1. marcasite-type RuN₂, Bi(Ru), on 1 of 8 sublattice sites: optPBE-vdW density of states within about 0.4 eV of the Fermi level 0.425 states/eV per atom
2. CoPt₂Ni₂ [R3m]: BEEF-vdW (remark: doubtful: it includes the strain energy of another functional's geometry) formation energy 0.1 eV/atom
3. In4Sn3O12 [P1]: MVS onset of strong absorption (10 per μm) 3.957 eV, reflectance at 589 nm 11.93 %, refractive index at 589 nm 2.055, extinction coefficient at 589 nm 0.001, refractive index at 193 nm 2.073, extinction coefficient at 193 nm 0.480
4. Sc₈PdCu₂ [C2/m]: PET-MAD-S 1.6 (machine-learned potential) bulk modulus 68 GPa
5. TaCoAl₅ [P4/mmm], Ru(Co), on 1 of 4 sublattice sites: DFT-LDA (remark: doubtful: it includes the strain energy of another functional's geometry) substitution energy 0.0 eV
6. MnFe₃ [P6₃/mmc]: SevenNet-0 (machine-learned potential) volume 11 Å³/atom
7. La₂CuZnSi₂ [P-6m2], neutral V(La), 24-atom supercell, elemental reference states: hybrid DFT (HSE06) (remark: doubtful: it includes the strain energy of another functional's geometry) formation energy 4.1 eV
8. Fe₃Pt₄PdNi₄ [Pm], neutral Pt(Ni) (next to 4 Fe, 2 Ni, 2 Pd and 4 Pt), supercell of 24 atoms: PBEsol+DMFT largest lasting moment of a d shell in the paramagnet 2.801 μB, largest instantaneous moment of a d shell 2.961 μB
9. MgHgZn6S4Te4 [Pm]: DFT (PBEsol) formation energy -0.5 eV/atom
10. Nb₇Mn₆ [R-3m], (10-11) surface plane, film thickness 4.2 Å: DFT (PBEsol) surface energy 3.0 J/m2
11. SnGe₇Se₇Te [Pmm2], neutral V(Ge) (site 1 of 5), supercell of 32 atoms: hybrid DFT (HSE06) calculated widest gap near the Fermi level 0.229 eV, calculated gap between filled and empty levels 0.000 eV
12. Ga₃BN₃P [P3m1], (11-20) surface plane, film thickness 4.8 Å: DFT (r2SCAN) ionization potential 5.5 eV
13. Pu₄O₄ICl₃ [I4mm]: hybrid DFT (HSE06) (remark: doubtful: it includes the strain energy of another functional's geometry) energy of mixing from PuOCl and PuOI in the P4/nmm structure 27.42 meV/atom
14. SrPtPdO6 [P312]: SevenNet-0 (machine-learned potential) shear modulus (Hill average) 28.35 GPa, Young's modulus (Hill average) 77.03 GPa, elastic constant C11 160.8 GPa, elastic constant C12 99.34 GPa, elastic constant C13 67.84 GPa, elastic constant C33 88.58 GPa
15. FeCo2Al3 [P4/mmm], (101) surface, 5.4 Å film: hybrid DFT (HSE06) (remark: doubtful) work function 4.1 eV
16. Mg4IrZn [I4/m], Rh substituting for Ir, 1 in 10: r2SCAN+rVV10 density of states within about 0.4 eV of the Fermi level 0.404 states/eV per atom
17. palmierite-type Sr₃V₂O₈: RS-DDH calculated widest gap near the Fermi level 6.295 eV, calculated gap between filled and empty levels 6.295 eV [lab value: band gap = 3.45 eV (powder, 295 K, UV-visible diffuse reflectance)]
18. Cr₄Sn [I4/m]: DFT (PBEsol) density of states within about 0.4 eV of the Fermi level 0.750 states/eV per atom
19. hexagonal WSi₂, Ir(W), on 1 of 9 sublattice sites: N12 (remark: doubtful: it includes the strain energy of another functional's geometry) substitution energy 1.4 eV
20. Sr₂Mg₄InGe₃ [P-4m2], neutral Ge(Mg) (site 2 of 3), supercell of 30 atoms: r2SCAN+D3(BJ) density of states within about 0.4 eV of the Fermi level 0.213 states/eV per atom
21. Sr2NiH5 [I4mm]: DFT (PBEsol) (remark: without LO-TO splitting) highest zone-center phonon 1494 cm-1
22. AgTlI₂ [I4/mcm]: HLE17 calculated band gap 2.5 eV
23. Rh2CoCu2Al5 [Amm2]: hybrid DFT (HSE06) density of states within about 0.2 eV of the Fermi level 0.248 states/eV per atom, spin polarisation near the Fermi level 7.37 %, largest spin moment on one atom 1.501 μB
24. DySI [Pmmn], sheet, 1 layer: rVV10 (remark: not the ground state) height between the outermost atoms 6.729 Å